3R-WS2 (space group R3m), -2.25% biaxial strain in the (0001) plane by r2SCAN+D3(BJ) → mean electron mass 0.49 m_e
Sc2GaAlS5O (space group Cm) by DFT-PBEsol → lowest optical phonon at the zone centre (negative if imaginary) 77.35 cm⁻¹
Ge$_{2}$VSbS$_{5}$ (space group P3m1, No. 156) by rVV10 → volume 21 Å³/atom
Ca$_{2}$SrTi$_{3}$O$_{9}$ (space group Amm2, No. 38) by SevenNet-0 (machine-learned potential) → volume 12 Å³/atom
Ta$_{2}$PdS$_{6}$, freestanding sheet, +1.5% biaxial strain in its plane by DFT-PBEsol → calculated band gap 0.0 eV
manganese(II) chromite (space group F$\bar{4}$3m, No. 216), on the lattice of MnAl2O4 by DFT-PBEsol → largest spin moment on one atom 4.251 μB
GaAlO$_{3}$ (space group I4/mcm, No. 140) by DFT (LDA) → hole mass (harmonic mean over directions) 1.332 m_e
marcasite-type osmium diphosphide (space group Pnnm, No. 58) by PET-MAD-S 1.6+D3(BJ) (machine-learned potential) → bulk modulus 179 GPa
ScAsSe$_{2}$Te (space group R3m, No. 160) by PBE+D3(BJ) → density 5.558 g/cm³, mean distance to the nearest neighbour 2.728 Å, lattice constant a 3.859 Å, lattice constant c 56.35 Å, mean distance from the As site to its 6 nearest neighbours 2.757 Å
Fe$_{3}$Ni$_{2}$ (space group Fmmm, No. 69), +1% biaxial strain in the (001) plane by rSCAN → net moment 1.9 μB/atom; vs experimental value: unstrained Fe0.6Ni0.4 (alloy, Fm-3m): saturation moment per atom 1.673 μB (5 K, SQUID magnetometry)
ScLaInAlO$_{6}$ (space group R3, No. 146) by DFT-r2SCAN (remark: doubtful: it includes the strain energy of another functional's geometry) → energy of formation -3.2 eV/atom
Ru2GeSi (space group P4/mmm) by SCAN → density of states within about 0.2 eV of the Fermi level 0.129 states/eV per atom
ordered Sn$_{0.5}$Ge$_{0.25}$Si$_{0.25}$ (space group R3m, No. 160), -3% uniaxial strain along [0001] by GFN1-xTB (tight binding) → volume 27 Å³/atom
KPrH$_{2}$ (space group P$\bar{3}$m1, No. 164) by DFT-r2SCAN → density of states within about 0.2 eV of the Fermi level 1.119 states/eV per atom, mean Fermi velocity 1.514 10⁵ m/s, spin polarisation near the Fermi level 69.04 %, largest spin moment on one atom 2.488 μB
ZrGeSi2N4O2 (space group P1) by DFT-PBE → hole mass (harmonic mean over directions) 3.001 m_e
ordered Sn$_{0.5}$Si$_{0.5}$O$_{2}$ (space group P321, No. 150) by MACE-MPA-0 (machine-learned potential) → lowest optical phonon at the zone centre (negative if imaginary) -86.20 cm⁻¹
hcp elemental iron, +1.5% uniaxial strain along [11-20] by PET-OMAD-S (machine-learned potential) → energy relative to the unstrained cell 2.973 meV/atom, uniaxial stress, positive in tension 6.386 GPa
ordered Cd$_{0.75}$Zn$_{0.25}$S (space group P$\bar{4}$3m, No. 215), +1% biaxial strain in the (001) plane by DFT-PBEsol → calculated band gap 1.1 eV
Y$_{4}$As$_{2}$S$_{3}$ (space group P$\bar{6}$m2, No. 187) by PET-MAD-S 1.6+D3(BJ) (machine-learned potential) → elastic constant C44 31.02 GPa, Poisson's ratio (Hill average) 0.284, longitudinal speed of sound in a polycrystal 5.193 km/s, transverse speed of sound in a polycrystal 2.852 km/s, elastic Debye temperature 322.2 K
WSeTe (space group P$\bar{6}$m2, No. 187), +1.5% biaxial strain in the (0001) plane by PBE+D3(BJ) → energy relative to the unstrained cell 5.760 meV/atom, mean in-plane stress, positive in tension 2.761 GPa
GeTiO4 (space group P312), +0.5% biaxial strain in the (0001) plane by DFT-r2SCAN (remark: doubtful) → hole mass (harmonic mean over directions) 2.526 m_e
L12 PtAu3 (space group Pm-3m), +1% uniaxial strain along [111] by RPBE (remark: doubtful: the k-mesh, or the interpolation on it, may be too coarse) → density of states within about 0.2 eV of the Fermi level 0.460 states/eV per atom, mean Fermi velocity 6.792 10⁵ m/s
GeSi4C4Sn (space group Imm2), +1.5% biaxial strain in the (001) plane by PET-OMat-S (machine-learned potential) → energy relative to the unstrained cell 4.126 meV/atom, mean in-plane stress, positive in tension 3.275 GPa
ordered In$_{0.25}$Ga$_{0.25}$Al$_{0.5}$N (space group P$\bar{6}$m2, No. 187), at 2 GPa by DFT-r2SCAN → hole mass (harmonic mean over directions) 0.601 m_e